Calculated properties

With GGA-PBEsol, we obtain for CuNpPO [P4/nmm] (+2.4% uniaxial deformation along [001], cell otherwise fixed) a ⟨dNN⟩ of 2.319 angstrom, a shortest center-to-vertex distance in the O coordination polyhedron of 2.277 angstrom and a distance from O to its farthest first-shell neighbor of 2.277 angstrom. Calculations on Cu2Au3 [P-3m1] (+2.4% [11-20] uniaxial strain) with r²SCAN yield a D(E) averaged from about 0.2 eV below to about 0.2 eV above EF of 0.297 states/eV per atom and a uniaxial stress (tension positive) of -0.305 GPa. With LDA, we obtain for WHfO4 [P4/nmm] (-1% (001) biaxial strain) a calculated bandgap of 0.00 eV. With GGA-PBEsol, we obtain for TiZrC2 [P-3m1] a D(E) averaged from about 0.4 eV below to about 0.4 eV above EF of 0.172 states/eV per atom, an isotropic shear modulus μ (Hill approximation) of 170.2 GPa, a Hill-averaged Young's modulus of 415.1 GPa, a single-crystal elastic constant C11 of 465.8 GPa, a single-crystal elastic constant C12 of 130.0 GPa and a single-crystal elastic constant C13 of 143.1 GPa. With optB86b-vdW, we obtain for Ga4AuPt3Sr2 [P-4m2] (-1% (001) biaxial strain) a D(E) averaged from about 0.2 eV below to about 0.2 eV above EF of 0.500 states/eV per atom. Calculations on 6H-SiC ([1-100], [11-20] shear strain component = +2.25%) with r²SCAN yield an energy at which optical absorption first reaches 10 per micrometre of 5.037 eV, a 589 nm reflectivity of 20.45 %, a n at 589 nm of 2.651, an extinction coefficient k at 589 nm of 0.000, a n at 193 nm of 3.972 and an extinction coefficient k at 193 nm of 1.252. In experiments on unstrained SiC (6H, P63mc), the refractive index is 2.6 (visible range). Calculations on HgK2GeSe4 [I-42m] with HSE yield a bulk elastic modulus of 21 GPa. Calculations on SnCoCu2S4 [Fmm2] with GGA-PBEsol yield a largest local magnetic moment (spin contribution) of 1.858 μB. With PET-OMat-S (machine-learned potential), we obtain for Zr3NbAl2C2 [P3m1] (-1% biaxial strain in the (0001) plane) an average volume per atom of 16.4 Å³ per atom. With PBEsol+DMFT, we obtain for GaNi2Fe4Ge [P-4m2] a maximum PM-phase persistent d-shell moment of 2.439 μB and a largest equal-time local magnetic moment of any d shell of 2.678 μB. With SevenNet-l3i5+D3(BJ) (machine-learned potential), we obtain for Te2O2SeS [Pm] (remark: doubtful: it relaxed to a cell whose proportions differ from the given one's by over 8%) a heat of formation of -0.51 eV/atom. Calculations on C2As2F12N2Te4 [P21/c] (external pressure of 8 GPa) with r2SCAN+D3(BJ) yield an average volume per atom of 14.5 Å³ per atom. Calculations on Al5NPAs3 [R3m] (at 1.5 GPa) with r²SCAN yield a calculated bandgap of 0.35 eV. With r²SCAN, we obtain for Cd3In2Al [Cmmm] (-3.6% biaxial strain in the (001) plane, other dimensions held) (remark: doubtful) an elastic strain energy of 24.10 meV per atom. Calculations on γ''-Ni3Nb [I4/mmm] (-0.75% (001) biaxial strain) with GGA-PBEsol yield an average volume per atom of 11.8 Å³ per atom. In experiments on unstrained Ni3Nb (I4/mmm), the volume is 12.14 Å³/atom (diffraction). Calculations on SnVW2Te8 [P3m1] with LDA yield a D(E) averaged from about 0.4 eV below to about 0.4 eV above EF of 0.606 states/eV per atom, a spin polarisation near the Fermi level of 3.37 % and a largest local magnetic moment (spin contribution) of 0.501 μB. Calculations on Ir6CoRu [P4/mmm] with GGA-PBEsol yield a density of 20.15 g/cm3, a ⟨dNN⟩ of 2.667 angstrom, a lattice parameter a of 3.782 angstrom, a cell parameter along the c axis of 7.565 angstrom and a mean Co-site bond distance (CN = 12) of 2.667 angstrom. Calculations on C15 Al2Er with GGA-PBEsol yield a lattice parameter a of 7.792 angstrom, a density of 6.212 g/cm3, a ⟨dNN⟩ of 2.913 angstrom, a shortest center-to-vertex distance in the Er coordination polyhedron of 3.230 angstrom and a distance from Er to its farthest first-shell neighbor of 3.374 angstrom. In experiments on it, a = 7.795 Å (Cu2Mg type) and the density is 6.203 g/cm³ (X-ray density). With PBE0-1/3, we obtain for monoclinic In2Ge2O7 a calculated smallest valence-to-conduction band gap at the same k-point of 5.473 eV. Experimentally, it has a band gap of 4.43 eV. Calculations on HfZrTiSe6 [Cm] with rev-vdW-DF2 yield a heat of formation of -1.28 eV/atom. Calculations on C6H8N10O10 [P-1] (-0.8% (010) biaxial strain) with r2SCAN+D3(BJ) yield a calculated smallest valence-to-conduction band gap at the same k-point of 2.597 eV. With MACE-MPA-0 (machine-learned potential), we obtain for Au2Rh2Ca4CN [I4/mmm] a heat of formation of -0.59 eV/atom. With HISS, we obtain for CrCo4Ga3 [P4/mmm] (at 4 GPa) a calculated bandgap of 0.00 eV. With LDA, we obtain for PbPdHf [F-43m] an orientationally averaged effective hole mass (harmonic average) of 0.429 mₑ, an isotropic shear modulus μ (Hill approximation) of 56.75 GPa, a Hill-averaged Young's modulus of 149.6 GPa, a single-crystal elastic constant C11 of 199.6 GPa and a single-crystal elastic constant C12 of 106.0 GPa. Calculations on SnIn7Ir4Rh2 [Pm] with GGA-PBEsol yield a heat of formation of -0.05 eV/atom. With GGA-PBEsol, we obtain for PbCoGdSi2 [Aem2] (external pressure of 2.5 GPa) a D(E) averaged from about 0.2 eV below to about 0.2 eV above EF of 0.441 states/eV per atom, a spin polarisation near the Fermi level of -8.41 % and a largest local magnetic moment (spin contribution) of 6.910 μB. Calculations on Al2Se3 [Pna21] (-0.8% [100] uniaxial strain) with GGA-PBEsol yield a calculated bandgap of 1.01 eV. When unstrained Al2Se3 (defect wurtzite, P63mc) is measured, the band gap is 3.1 eV (300 K). Calculations on CdHg3S4 [Amm2] with rMS-RPBEl (remark: doubtful: it includes the strain energy of another functional's geometry) yield an energy difference ΔE with respect to the I-42m ordered configuration of -0.555 meV per atom. Calculations on TaAu [Cmme] with r²SCAN yield a heat of formation of -0.11 eV/atom. Calculations on LaSb2O4Cl [P4/mmm] with MACE-MPA-0 (machine-learned potential) (remark: without LO-TO splitting) yield a highest optical phonon frequency at Γ of 513 cm^-1. Calculations on GaB2As2Sb [Imm2] (+1% (100) biaxial strain) with GGA-PBEsol yield an average volume per atom of 17.8 Å³ per atom. With HSEsol, we obtain for ZrTiN2 [C2] a calculated bandgap of 0.00 eV.